First-principles data

At the r2SCAN level, Li2BaSnSe4 (I-42m) shows a formation energy of -1.37 eV per atom. According to r²SCAN+rVV10, ordered Hg0.5Zn0.5S (I-42d) has a net magnetic moment of 0.00 μB per atom. At the r2SCAN level, antiperovskite Pt3SrP shows a resistivity at 300 K of a square wire 8 nm wide in r2SCAN of 190.1 μΩ cm. At the r2SCAN level, Ga2Ru2YB (P4/mmm) shows a net magnetic moment of 0.00 μB per atom. At the AMSET (r²SCAN's bands fitted to HSE06's, with spin-orbit coupling) level, Li6MgO4 (P42/nmc) (temperature: 300, bands: hse06, carriers: holes, doping: 19) shows a share of polar phonons in the pure crystal's scattering of holes at 300 K of 82 %, a rate at which polar phonons scatter holes in the pure crystal at 300 K of 84.7 per ps and a Seebeck coefficient with 10¹⁹ holes per cm³ at 300 K by AMSET of 501 μV/K. As measured, Au2LaSi2 (I4/mmm) has a volume of 19.15 Å³/atom (diffraction). At the r2SCAN level, Au2LaSi2 (I4/mmm) shows a volume of 19.6 Å³ per atom. Measurements on AlN (P63mc) find a volume of 10.43 Å³/atom (diffraction). According to HSE06, AlN has a volume of 10.4 Å³ per atom. At the r2SCAN level, InAu2Li (Fm-3m) shows a volume of 17.6 Å³ per atom. At the r2SCAN level, Zr2NaN3 (P-3m1) shows a volume of 12.9 Å³ per atom. According to r²SCAN+rVV10, PrNdSb2 (R-3m) has a formation energy of -1.45 eV per atom. At the r2SCAN level, GaPdNi4As (P4/mmm) shows a density of 9.14 g/cm³, an energy above competing phases of 20 meV/atom, a cohesive energy of 4.37 eV/atom and a states at Fermi level of 0.14 per eV per atom. At the r2SCAN level, aphthitalite (K3NaS2O8) shows an electronic permittivity of 2.27, a lowest optical vibration of 51 cm⁻¹, a highest vibration at Γ, with the longitudinal shift of 1245 cm⁻¹ and a polar coupling factor 1/ε∞ − 1/ε0 of 0.304. According to r²SCAN+rVV10, TlRb2Po6 (Immm) has a formation energy of -0.43 eV per atom. At the r2SCAN level, LaSeF (P63/mmc) (temperature: 300, carriers: holes, doping: 19) shows a mobility of holes at 300 K by AMSET along the second-best axis of 11 cm²/(V s), a share of polar phonons in the pure crystal's scattering of holes at 300 K of 98 %, a rate at which polar phonons scatter holes in the pure crystal at 300 K of 162.9 per ps, a mobility with 10¹⁹ holes per cm³ at 300 K by AMSET of 24 cm²/(V s), a conductivity with 10¹⁹ holes per cm³ at 300 K by AMSET of 38 S/cm and a peak figure of merit with holes at 300 K for an assumed lattice of 0.26. According to HSE06, Na2TeI2Cl4 (Pnnm) has a calculated least direct gap of 2.09 eV. At the r2SCAN level, W4LuNa5O16 (P2/m) shows a net magnetic moment of 0.00 μB per atom.